DFT results

We ran GGA-PBEsol on fluorite-type TbH2 ((111)-plane biaxial strain: -1.5%) (remark: not the ground state) and found that its a is 5.138 Å, its ρ_calc is 7.881 g/cm³, its nearest-neighbor distance averaged over all atoms is 2.222 Å, its shortest bond length from Tb to its first coordination sphere is 2.222 Å, its d_max from Tb to its first coordination shell is 2.235 Å and its strain perpendicular to the (111) plane is 0.589 %. As measured, unstrained TbH2 (Fm-3m) has a = 5.246 Å. As measured, unstrained TbH2 (fluorite, Fm-3m) has a density of 7.4 g/cm³. We ran TPSS on ordered Hf0.25Ti0.75Si2 (space group C222, orthorhombic) ((001)-plane biaxial strain: -3.6%) and found that its density of states N(E) averaged over approximately E_F ± 0.4 eV is 0.331 states/eV per atom. We ran SevenNet-l3i5 (machine-learned potential) on Zn5CdSeTe5 (space group P3m1, trigonal) and found that its second-order elastic constant C44 is 14.99 GPa. When Bi2LaCsO7 (space group P4/mmm, tetragonal) is calculated with SevenNet-l3i5 (machine-learned potential), the polycrystalline shear modulus in the Voigt-Reuss-Hill approximation is 25.65 GPa, the E_Hill is 67.01 GPa, the second-order elastic constant C11 is 149.6 GPa, the second-order elastic constant C12 is 29.11 GPa, the second-order elastic constant C13 is 28.51 GPa and the second-order elastic constant C33 is 74.17 GPa.